Simulation summary

According to DFT-PBE, Ti5Cu7B8 (space group Pmmm) has a ΔHf of -0.6 eV atom⁻¹. Experimentally, BaF2 (Fm-3m) has a band gap of 10.59 eV. According to DFT (r2SCAN), barium difluoride (space group P4_2/mnm) has a calculated bandgap of 6.7 eV. At the r2SCAN+rVV10 level, KCu4Se4 (space group Cmmm) shows a ρ of 4.94 g cm⁻³, a decomposition energy (negative if stable) of 21 meV/atom, a cohesive energy of 3.55 eV atom⁻¹ and a D(EF) of 0.49 per eV per atom. According to PBEsol, harmonic, NaTl3Te4 (space group I422) (element: Na) has a PBEsol frequency of the lowest zone-center optical mode (imaginary given as negative) of 25 cm^-1, a PBEsol maximum zone-center phonon frequency without the nonanalytic term of 149 cm^-1, a lowest cell-doubling zone-boundary phonon frequency from PBEsol (imaginary frequencies given as negative) of 21 cm^-1, a GGA-PBEsol frequency of the leading phonon instability (negative, 0 if absent) of 0 cm^-1, an upper edge of the PBEsol phonon spectrum of 149 cm^-1 and a mean vibrational frequency calculated with the PBEsol functional of 73 cm^-1. According to HSEsol, Zr3Te2S2Cl4 (space group P2/m) has a magnetic moment per atom of 0.0 Bohr magnetons per atom. Experiment gives FeO(OH) (goethite (α), Pnma) a formation enthalpy of -559.3 kJ/mol (298 K). At the r2SCAN+U level, iron(III) oxide-hydroxide (space group I4/m) shows a ΔHf of -1.4 eV atom⁻¹. According to DFT (r2SCAN), TaVO5 (space group P4/nmm) has a ΔHf of -2.8 eV atom⁻¹. Experimentally, RbUO3Cl (P21/m) has a volume of 20.88 Å³/atom (296 K, diffraction). At the r2SCAN+rVV10 level, RbUO3Cl (space group P2_1/m) shows an atomic volume of 20 Å3/atom.